Computed values

Q: What does a Pourbaix diagram (r2SCAN, with tabulated energies of ions and oxides) give for LiSnSb (F-43m) (pH: 7)?
A: The aqueous decomposition free energy ΔG_pbx at 0 V and pH 7 is 0.93 eV atom⁻¹, the proportion of atoms other than O and H forming aqueous or gaseous species at 0 V and pH 7 is 33 % and the volume of oxygen-bearing solid decomposition products relative to the original volume at 0 V and pH 7 is 0.5.

Task: estimate the HSE06 result for LiTaN2 (R-3m).
Answer: calculated VBM–CBM gap 2.09 eV

Task: estimate the r2SCAN result for spinel ZnAl2S4.
Answer: static relative permittivity 10.6

Task: estimate the r2SCAN result for MgAs (Fm-3m).
Answer: volumetric mass density 3.99 g/cm³, crystal binding energy relative to isolated atoms 2.64 eV atom⁻¹ and N(EF) 0.689 per eV per atom

Q: What does r2SCAN give for RbKWO4 (C2/m)?
A: The volume is 19.3 Å³ per atom.

Task: estimate the r2SCAN result for CuNi2O4 (Cmmm).
Answer: net spin moment 0.00 μ_B/atom

Q: What does r2SCAN give for Mg2PbP2 (P63/mmc)?
A: The volume is 22.9 Å³ per atom.

Q: What does r2SCAN+rVV10 give for Sc2Ti2Si2H (I4/mmm)?
A: The net spin moment is 0.18 μ_B/atom.

Q: What does r2SCAN+rVV10 give for CaHg5TlF (P4/nmm)?
A: The net spin moment is 0.00 μ_B/atom.

Task: estimate the PET-OMat, Reuss's bound at 300 K (on a structure that the potential relaxed and DFT didn't) result for DyMgPb (I4/mmm).
Answer: MLIP-predicted bulk modulus (Reuss average) at 300 K 53 GPa

Task: estimate the r2SCAN result for elpasolite Cs2NaLuBr6.
Answer: ε_inf 2.94, lowest zone-center optical phonon frequency 5 1/cm and highest zone-centre phonon wavenumber with the longitudinal-optical (LO) correction 202 1/cm

Q: What does r2SCAN+rVV10 give for La3S4 (I-43d)?
A: The enthalpy of formation is -2.50 eV atom⁻¹.
When it is measured, the formation enthalpy is -401 kcal/mol, or -2.48 eV/atom (298 K).